{"formula": "tetragonal Ti2TaSn", "sg": "P4/mmm, #123", "xc": "PET-OMat-S (machine-learned potential)", "G_VRH [GPa]": 57.69, "VRH-averaged elastic modulus E [GPa]": 150.3, "C11 [GPa]": 172.2, "C12 [GPa]": 122.6, "C13 [GPa]": 86.64, "C33 [GPa]": 207.7}
{"formula": "rhombohedral Cd4ZnS4Se", "sg": "R3m, #160", "xc": "PET-MAD-S 1.6 (machine-learned potential)", "G_VRH [GPa]": 17.10, "VRH-averaged elastic modulus E [GPa]": 46.84, "C11 [GPa]": 87.61, "C12 [GPa]": 46.93, "C13 [GPa]": 43.13, "C33 [GPa]": 98.12}
{"formula": "monoclinic MgZn3Ag2F10", "sg": "Cm, #8", "xc": "PET-MAD-S 1.6 (machine-learned potential)", "G_VRH [GPa]": 22.28, "VRH-averaged elastic modulus E [GPa]": 60.54, "maximum zone-centre phonon frequency ω_max of the modelled cell [cm^-1]": 498.5, "ΔE_mix vs. Cmcm Mg2AgF5 and Cmcm Zn2AgF5 [meV atom⁻¹]": 1.428, "VRH Poisson's ratio": 0.359, "v_L (polycrystal) [km s⁻¹]": 4.448}
{"formula": "Y5Ge4", "sg": "C2/m", "xc": "MACE-MPA-0 (machine-learned potential)", "G_VRH [GPa]": 48.47, "VRH-averaged elastic modulus E [GPa]": 118.0, "maximum zone-centre phonon frequency ω_max of the modelled cell [cm^-1]": 186.7, "VRH Poisson's ratio": 0.217, "v_L (polycrystal) [km s⁻¹]": 4.874, "v_t (polycrystal) [km s⁻¹]": 2.931}
{"formula": "orthorhombic Na2MnBr2Cl2", "sg": "Pmm2, #25", "xc": "DFT (r2SCAN)", "G_VRH [GPa]": 11.66, "VRH-averaged elastic modulus E [GPa]": 28.94, "highest spin magnetic moment among all atomic sites [Bohr magnetons]": 4.597, "VRH Poisson's ratio": 0.241, "v_L (polycrystal) [km s⁻¹]": 3.387, "v_t (polycrystal) [km s⁻¹]": 1.978}
{"formula": "orthorhombic CaYAgTe3", "sg": "Cmcm, #63", "xc": "MACE-MPA-0 (machine-learned potential)", "G_VRH [GPa]": 15.45, "VRH-averaged elastic modulus E [GPa]": 40.53, "maximum zone-centre phonon frequency ω_max of the modelled cell [cm^-1]": 157.4, "VRH Poisson's ratio": 0.311, "v_L (polycrystal) [km s⁻¹]": 3.131, "v_t (polycrystal) [km s⁻¹]": 1.639}
{"formula": "monoclinic MnFeTi3O8", "sg": "Cm, #8", "xc": "MACE-MPA-0 (machine-learned potential)", "remark": "not the ground state", "G_VRH [GPa]": 41.26, "VRH-averaged elastic modulus E [GPa]": 112.3, "maximum zone-centre phonon frequency ω_max of the modelled cell [cm^-1]": 643.4, "VRH Poisson's ratio": 0.360, "v_L (polycrystal) [km s⁻¹]": 6.708, "v_t (polycrystal) [km s⁻¹]": 3.133}
{"formula": "orthorhombic ZrTi3Co4Ni4Zn4", "sg": "I222, #23", "xc": "SevenNet-0 (machine-learned potential)", "remark": "doubtful: it relaxed to a cell whose proportions differ from the given one's by over 8%", "G_VRH [GPa]": 26.64, "VRH-averaged elastic modulus E [GPa]": 75.83, "maximum zone-centre phonon frequency ω_max of the modelled cell [cm^-1]": 237.6, "ΔE_mix vs. I-4m2 TiCoNiZn and I-4m2 ZrCoNiZn [meV atom⁻¹]": -5.965, "VRH Poisson's ratio": 0.423, "v_L (polycrystal) [km s⁻¹]": 5.058}
{"formula": "Ru3Co2RhAl6", "sg": "Cmmm", "xc": "PET-OMat-S (machine-learned potential)", "G_VRH [GPa]": 101.8, "VRH-averaged elastic modulus E [GPa]": 257.9, "maximum zone-centre phonon frequency ω_max of the modelled cell [cm^-1]": 368.1, "ΔE_mix vs. P4/mmm RuCoAl2 and P4/mmm RuRhAl2 [meV atom⁻¹]": 7.903, "VRH Poisson's ratio": 0.266, "v_L (polycrystal) [km s⁻¹]": 6.609}
{"formula": "Pt10ZnHgAl4", "sg": "Immm", "xc": "PET-OMAD-S (machine-learned potential)", "G_VRH [GPa]": 77.13, "VRH-averaged elastic modulus E [GPa]": 205.9, "maximum zone-centre phonon frequency ω_max of the modelled cell [cm^-1]": 277.4, "ΔE_mix vs. Cmmm Pt5ZnAl2 and Cmmm Pt5HgAl2 [meV atom⁻¹]": 6.032, "VRH Poisson's ratio": 0.335, "v_L (polycrystal) [km s⁻¹]": 4.356}
{"formula": "tetragonal Ni3Au2Zn3", "sg": "P-4m2, #115", "xc": "PET-OMat-S (machine-learned potential)", "G_VRH [GPa]": 38.63, "VRH-averaged elastic modulus E [GPa]": 106.1, "C11 [GPa]": 174.9, "C12 [GPa]": 125.2, "C13 [GPa]": 122.9, "C33 [GPa]": 165.7}
{"formula": "rhombohedral InAlSe2", "sg": "R3m, #160", "xc": "PET-OMat-S (machine-learned potential)", "G_VRH [GPa]": 23.41, "VRH-averaged elastic modulus E [GPa]": 59.97, "C11 [GPa]": 82.25, "C12 [GPa]": 30.73, "C13 [GPa]": 25.42, "C33 [GPa]": 82.42}
{"formula": "hexagonal TaNb3C2N2", "sg": "P-6m2, #187", "xc": "PET-OMat-S (machine-learned potential)", "G_VRH [GPa]": 148.6, "VRH-averaged elastic modulus E [GPa]": 382.6, "C11 [GPa]": 519.5, "C12 [GPa]": 190.2, "C13 [GPa]": 185.8, "C33 [GPa]": 538.8}
{"formula": "monoclinic V2OH4", "sg": "C2/m, #12", "xc": "DFT (r2SCAN)", "G_VRH [GPa]": 81.24, "VRH-averaged elastic modulus E [GPa]": 207.0, "VRH Poisson's ratio": 0.274, "v_L (polycrystal) [km s⁻¹]": 7.933, "v_t (polycrystal) [km s⁻¹]": 4.426, "elastic Debye temperature θ_D [K]": 767.9}
{"formula": "hexagonal HfZrB4", "sg": "P6/mmm, #191", "xc": "MACE-MPA-0 (machine-learned potential)", "G_VRH [GPa]": 221.3, "VRH-averaged elastic modulus E [GPa]": 510.9, "C11 [GPa]": 550.2, "C12 [GPa]": 78.40, "C13 [GPa]": 139.3, "C33 [GPa]": 410.8, "expt.": "HfZrB4 (alloy, P6/mmm): Young's modulus 528.2 GPa (98% dense, micro-indentation)"}
{"formula": "trigonal HfZr2W3N6", "sg": "P3, #143", "xc": "PET-MAD-S 1.6 (machine-learned potential)", "G_VRH [GPa]": 154.4, "VRH-averaged elastic modulus E [GPa]": 392.1, "maximum zone-centre phonon frequency ω_max of the modelled cell [cm^-1]": 714.8, "ΔE_mix vs. P-6 HfWN2 and P-6 ZrWN2 [meV atom⁻¹]": -3.830, "VRH Poisson's ratio": 0.270, "v_L (polycrystal) [km s⁻¹]": 6.438}